Computed values

## tetragonal SrMoO$_4$, +1.5% biaxial strain in the (001) plane
PBEsol results
remark: without LO-TO splitting
ω$_{max}$(Γ): 882 cm^-1
observed: unstrained SrMoO4 (I41/a): highest zone-centre phonon = 888 cm⁻¹ (spontaneous Raman)

## In$_2$Al [P4/mmm]
PBEsol results
remark: without LO-TO splitting
ω$_{max}$(Γ): 211 cm^-1

## ordered AlP$_{0.5}$As$_{0.5}$ [P3m1], +1.2% biaxial strain in the (0001) plane
PET-OMAD-S (machine-learned potential) results
E$_{strained}$ − E$_{unstrained}$: 3.121 meV atom⁻¹
mean biaxial stress (tension positive): 1.901 GPa

## tungstenite (WS$_2$) [P6$_3$/mmc], +3% uniaxial strain along [11-20], other dimensions held
r2SCAN+D3(BJ) results
mean nearest-neighbor separation: 2.402 Å
distance from sulfur to the closest atom in its first coordination shell: 2.402 Å
longest S bond length in the first coordination shell: 2.423 Å

## ordered Sb$_{0.5}$As$_{2.5}$Ga$_2$ [R3m]
PET-OMat-S (machine-learned potential) results
elastic tensor component C$_{11}$: 74.57 GPa
elastic tensor component C$_{12}$: 43.28 GPa
elastic tensor component C$_{13}$: 26.09 GPa
elastic tensor component C$_{33}$: 90.36 GPa
elastic tensor component C$_{44}$: -74.04 GPa

## RaCd2Sb2 [P-3m1], at 6 GPa
HSE06 results
atomic volume: 30 Å^3/atom

## La2PdPtIn2Ga4 [C222]
r2SCAN results
atomic volume: 21 Å^3/atom

## Pb$_2$AlTaO$_6$ [Fm-3m], at 6 GPa
PBEsol results
remark: without LO-TO splitting
ω$_{max}$(Γ): 860 cm^-1

## MgHg$_4$SeTe$_4$ [Imm2]
PET-OMAD-S (machine-learned potential) results
remark: without LO-TO splitting
ω$_{max}$(Γ): 262 cm^-1

## TiLi$_2$ [P6/mmm]
BEEF-vdW results
elastic tensor component C$_{13}$: 17.97 GPa
elastic tensor component C$_{33}$: 89.49 GPa
elastic tensor component C$_{44}$: 13.46 GPa
Poisson's ratio (Voigt–Reuss–Hill average): 0.297
longitudinal acoustic velocity (polycrystalline average): 5.410 km/s
transverse sound velocity v$_t$ of the polycrystalline aggregate: 2.910 km/s

## HgMn$_3$SeTe$_3$ [P3m1], on the lattice of HgZn3SeTe3
HSE06 results
calculated E$_g$: 1.0 eV

## Hg$_2$Zn$_2$SeS$_3$ [C2]
r2SCAN+D3(BJ)-ATM results
m$_h$* (harmonic average over directions): 0.226 m0
enthalpy of mixing ΔH$_{mix}$ from the I-42d end members HgZnS$_2$ and HgZnSe$_2$: 3.370 meV atom⁻¹

## W$_2$TiSiC$_4$ [P3m1], +2% biaxial strain in the (0001) plane, other dimensions held
PET-MAD-S 1.6 (machine-learned potential) results
E$_{strained}$ − E$_{unstrained}$: 11.79 meV atom⁻¹
mean biaxial stress (tension positive): 7.485 GPa

## BaSWO6 [P3]
rMS-RPBEl results
atomic volume: 17 Å^3/atom

## BaAuGa$_2$Si [I4mm]
r2SCAN results
atomic volume: 22 Å^3/atom

## Sb$_3$Se$_2$ [R-3m], -1.2% biaxial strain in the (0001) plane
r2SCAN results
remark: without LO-TO splitting
ω$_{max}$(Γ): 189 cm^-1

## NaCO3 [R-3c, #167]
HISS results
calculated E$_g$: 0.0 eV

## Rb$_2$S [Fm-3m], on the lattice of K2S
DD-RSH-CAM results
calculated min. direct gap: 5.090 eV

## Mg$_5$CdZn$_4$Sn$_2$ [I4/mmm], +1.6% biaxial strain in the (001) plane
PBEsol results
average DOS within approximately ±0.4 eV of the Fermi level: 0.350 states/eV per atom
E$_{strained}$ − E$_{unstrained}$: 1.599 meV atom⁻¹
mean biaxial stress (tension positive): 1.031 GPa

## CaCN2 [P63/mmc]
PBEsol results
remark: without LO-TO splitting
ω$_{max}$(Γ): 2217 cm^-1
observed: CaCN2 (R-3m): highest zone-centre phonon = 2031 cm⁻¹ (powder, IR absorption)

## NaCuHgSiSSe$_3$ [P1]
HSE06 results
calculated min. direct gap: 1.466 eV

## SrZrP$_2$O$_8$ [C2/m]
HSE06 results
min. optical phonon freq. at Γ (imag. as negative): -27.53 cm^-1

## SnCdS$_2$ [P3m1], on the lattice of SnHgS2
r2SCAN results
mean nearest-neighbor separation: 2.820 Å
average nearest-neighbor distance at the 10-coordinate Cd site: 3.642 Å

## CaAgBi [F-43m]
PBEsol results
remark: without LO-TO splitting
ω$_{max}$(Γ): 170 cm^-1